{"compound": "TmCu₂Si₂ (thulium copper silicide)", "space_group": "I4/mmm", "system": "(114) facet", "method": "DFT (r2SCAN)", "electron work function [eV]": 4.2}
{"compound": "HfTaSe (hafnium tantalum selenide)", "space_group": "P4/nmm", "system": "(001) facet", "method": "DFT (r2SCAN)", "E_ads(H) from r2SCAN [eV]": 0.65}
{"compound": "layered perovskite KLaTiO₄", "experiment": "volume 14.20 Å³/atom (298 K, diffraction)", "method": "hybrid DFT (HSE06)", "volume per atom [Å³ per atom]": 14}
{"compound": "AgPtO₂ (silver platinum oxide)", "space_group": "P2/m", "method": "G0W0 with spin-orbit coupling", "calculated Eg [eV]": 1.4}
{"compound": "LaO(O₂)", "space_group": "Cmcm", "method": "r2SCAN+rVV10", "magnetization M [μB per atom]": 0.0}
{"compound": "TiGeO₄", "space_group": "I4₁md", "method": "hybrid DFT (HSE06)", "calculated min. direct gap [eV]": 3.16, "calculated band gap in the presence of spin-orbit coupling [eV]": 3.16}
{"compound": "Sr2P2Se6", "space_group": "P21/c", "method": "an optimally tuned hybrid with spin-orbit coupling", "calculated Eg [eV]": 3.8}
{"compound": "Pd5Si", "space_group": "C2/m", "method": "DFT (r2SCAN)", "remark": "−1.67 eV and −1.91 eV on other faces", "ΔE_ads(CO) at the r²SCAN level [eV]": -1.92}
{"compound": "Ta₂VO₆ (tantalum vanadium oxide)", "space_group": "P4₂/mnm", "method": "DFT (r2SCAN)", "shear modulus of elasticity [GPa]": 95, "modulus of elasticity in tension [GPa]": 247}
{"compound": "CdZn₄Se₅ (cadmium zinc selenide)", "space_group": "I-4", "experiment": "Cd0.2Zn0.8Se (alloy, zincblende, F-43m): band gap 2.37 eV (film, 300 K, spectroscopic ellipsometry)", "method": "hybrid DFT (HSE06)", "calculated min. direct gap [eV]": 2.18, "calculated band gap in the presence of spin-orbit coupling [eV]": 2.04}
{"compound": "Hf₅Ge₂Si₂", "space_group": "Pnma", "method": "DFT (r2SCAN)", "compression modulus [GPa]": 142}
{"compound": "CuAl2-type dimanganese boride(310) surface", "method": "DFT (r2SCAN)", "electron work function [eV]": 4.2}
{"compound": "3R-tantalum disulfide", "method": "optB86b-vdW", "calculated Eg [eV]": 0.0}
{"compound": "magnesium orthovanadate (Mg₃V₂O₈)", "space_group": "Cmce", "system": "start: r²SCAN", "experiment": "optical gap 3.85 eV (fundamental absorption boundary, optical absorption)", "method": "G0W0@r2SCAN", "smallest direct energy gap from single-shot GW with r²SCAN orbitals and eigenvalues [eV]": 5.89, "difference between the direct and fundamental band gaps (G0W0 from r2SCAN) [eV]": 0.00}
{"compound": "wurtzite cadmium selenide", "space_group": "P6₃mc", "method": "G0W0@r2SCAN (with r2SCAN's spin-orbit coupling added)", "minimum vertical band gap from one-shot GW with spin-orbit coupling [eV]": 1.71, "smallest vertical gap minus band gap by single-shot GW including spin-orbit effects [eV]": 0.00}
{"compound": "UPd5Al2", "space_group": "I4/mmm", "system": "(114) surface", "method": "DFT (r2SCAN)", "electron work function [eV]": 4.2}
{"compound": "Zr3N4", "space_group": "C2/m", "method": "DFT (r2SCAN)", "magnetization M [μB per atom]": 0.0}
{"compound": "PdGe₆₄ (palladium germanide)", "space_group": "R-3m", "system": "oxygen at an interstitial site (Oᵢ)", "method": "DFT (r2SCAN)", "partial atomic volume of a single added O atom [Å^3]": 8.2, "O-induced change in net cell magnetic moment (one atom added) [μB]": 0.00}
{"compound": "La₂C₂Se", "space_group": "C2/c", "method": "hybrid DFT (HSE06)", "calculated Eg [eV]": 0.0}
{"compound": "Pd₄SnAs (palladium tin arsenide)", "space_group": "Pnma", "method": "DFT (r2SCAN)", "compression modulus [GPa]": 145}
{"compound": "Hf₇Sn₈OsF₄₈ (hafnium tin osmium fluoride)", "space_group": "I4/mmm", "method": "r2SCAN0", "calculated Eg [eV]": 4.0}
{"compound": "WO(SO4)2", "space_group": "P21/c", "method": "r2SCAN+rVV10", "shear modulus of elasticity [GPa]": 12, "modulus of elasticity in tension [GPa]": 30}
{"compound": "InV₃O₉ (indium vanadium oxide)", "space_group": "C2/c", "method": "r2SCAN+rVV10", "calculated Eg [eV]": 3.0}
{"compound": "MgCdBr₄ (magnesium cadmium bromide)", "space_group": "I-4", "system": "(101) facet", "method": "DFT (r2SCAN)", "E_surf [J m⁻²]": 0.2}
{"compound": "HfZr₅N₆ (hafnium zirconium nitride)", "space_group": "C2/m", "system": "(131) facet", "method": "DFT (r2SCAN)", "r²SCAN adsorption energy E_ads of molecularly adsorbed H₂O [eV]": -0.68}
{"compound": "hafnium digermanide (HfGe₂)", "space_group": "Cmcm", "method": "r2SCAN, Reuss's bound at 300 K", "bulk modulus in the Reuss approximation at room temperature from the r2SCAN meta-GGA [GPa]": 114.9}
{"compound": "AlTaO₃ (aluminum tantalum oxide)", "space_group": "C2/m", "method": "hybrid DFT (HSE06)", "calculated Eg [eV]": 0.9}
{"compound": "AgIn₃As₂Se₂", "space_group": "P-4m2", "system": "start: HSE06", "method": "G0W0@HSE06", "minimum direct energy gap Eg from HSE06-based G₀W₀ [eV]": 0.59, "smallest vertical gap relative to the band gap Eg, both from HSE06-based G₀W₀ [eV]": 0.00}
{"compound": "Nb3P", "space_group": "I-4", "method": "DFT (r2SCAN)", "proportion of the equilibrium crystal habit covered by {001} faces [%]": 1.1}
{"compound": "Cu₃Nb₂O₈ (copper niobium oxide)", "space_group": "P-1", "experiment": "Cu3Nb2O8 (P-1): band gap 2.5 eV (film, 145 nm, 295 K, UV-vis absorption edge)", "method": "r2SCAN+U", "calculated Eg [eV]": 1.8}
{"compound": "AgZnGaS₃ (silver zinc gallium sulfide)", "space_group": "I-42d", "method": "hybrid DFT (HSE06)", "calculated min. direct gap [eV]": 2.43, "calculated band gap in the presence of spin-orbit coupling [eV]": 2.42}
{"compound": "RbPt₅Ge₂ (rubidium platinum germanide)", "space_group": "P4/mmm", "method": "DFT-PBEsol", "crystal density [g/cm^3]": 12.02, "E_compound − E_competing phases [meV atom⁻¹]": 163, "density of states at the Fermi level [per eV per atom]": 0.77}